{"compound": "Co", "space_group": "Fm-3m", "system": "started as Fmmm", "measured": "band gap = 0 eV (A1, metallic, no gap)", "method": "r²SCAN", "calculated energy band gap [eV]": 0.00}
{"compound": "Sn2SSe", "space_group": "Amm2, no. 38", "method": "r²SCAN", "calculated minimum direct energy gap [eV]": 0.777}
{"compound": "Mg6CoNi2", "space_group": "P2, no. 3", "system": "+2% biaxial strain parallel to (001)", "method": "PBE", "total magnetic moment per atom [Bohr magnetons per atom]": 0.12}
{"compound": "SrLa4HgSe8", "space_group": "I-4", "method": "PBE+D3(BJ)", "remark": "doubtful", "direction-averaged hole mass m_h (harmonic mean) [mₑ]": 0.380}
{"compound": "InGaAl2O6", "space_group": "R3, no. 146", "system": "+1.6% biaxial strain parallel to (0001)", "method": "LDA", "calculated energy band gap [eV]": 2.60}
{"compound": "ScInGa2O6", "space_group": "P3m1, no. 156", "system": "at p = 6 GPa", "method": "PBEsol", "unit-cell edge length a [angstrom]": 3.284, "unit-cell parameter c [angstrom]": 12.00, "D_calc [g/cc]": 5.855, "average nearest-neighbour interatomic distance [angstrom]": 1.993, "shortest In nearest-neighbour distance [angstrom]": 2.168, "longest center-to-vertex distance in the In coordination polyhedron [angstrom]": 2.178}
{"compound": "Pt6CoNiSi8", "space_group": "Cm, no. 8", "system": "+3% biaxial (001) strain at constant perpendicular cell length", "method": "PBE", "calculated energy band gap [eV]": 0.00}
{"compound": "B31 NiSi", "system": "+2% axial strain in the [001] direction", "measured": "NiSi (Pnma): a = 5.175, b = 3.332, c = 5.609 Å (diffraction, on the paper's own axes); unstrained NiSi (orthorhombic, Pnma): density = 5.92 g/cm³ (theoretical density)", "method": "PBE", "unit-cell edge length a [angstrom]": 5.163, "b-axis length [angstrom]": 3.333, "unit-cell parameter c [angstrom]": 5.715, "D_calc [g/cc]": 5.861, "average nearest-neighbour interatomic distance [angstrom]": 2.291, "shortest Ni nearest-neighbour distance [angstrom]": 2.291}
{"compound": "Ti2SiV", "space_group": "P4/mmm", "method": "WC", "average DOS within approximately ±0.2 eV of the Fermi level [states/eV per atom]": 1.043}
{"compound": "HfZn", "space_group": "Pm-3m, no. 221", "method": "WC", "longitudinal acoustic velocity (polycrystalline average) [km/s]": 4.117, "polycrystalline shear wave velocity [km/s]": 2.112, "Debye characteristic temperature from elastic data [K]": 272.1}
{"compound": "Sb2GeO5", "space_group": "Cmc21, no. 36", "method": "MACE-MPA-0+D3(BJ) (machine-learned potential)", "incompressibility [GPa]": 59}
{"compound": "ZrSnSe4", "system": "sheet, +1% uniaxial strain along a shortest lattice vector", "method": "PBEsol", "calculated energy band gap [eV]": 0.00}
{"compound": "Ni3S2", "space_group": "R32", "measured": "volume = 13.60 Å³/atom (diffraction)", "method": "TPSS", "atomic volume [Å³ per atom]": 13.2}
{"compound": "CsCl-type RhMg", "space_group": "Pm-3m, no. 221", "measured": "a = 3.099 Å (diffraction)", "method": "PBE", "D_calc [g/cc]": 6.950, "average nearest-neighbour interatomic distance [angstrom]": 2.703, "unit-cell edge length a [angstrom]": 3.121, "mean distance between the magnesium site and the 8 closest atoms [angstrom]": 2.703}
{"compound": "rock-salt PbTe", "space_group": "Fm-3m", "system": "+1.2% uniaxial strain along [001]", "measured": "unstrained PbTe (rock salt, Fm-3m): band gap = 0.31 eV (300 K)", "method": "PBE0@PBE", "calculated energy band gap [eV]": 1.60}
{"compound": "PbSnTe2", "space_group": "Pmma, no. 51", "system": "-1% biaxial strain parallel to (001)", "method": "r²SCAN", "unit-cell edge length a [angstrom]": 7.812, "b-axis length [angstrom]": 4.437, "unit-cell parameter c [angstrom]": 7.836, "D_calc [g/cc]": 7.105, "average nearest-neighbour interatomic distance [angstrom]": 3.218, "shortest Sn nearest-neighbour distance [angstrom]": 3.196}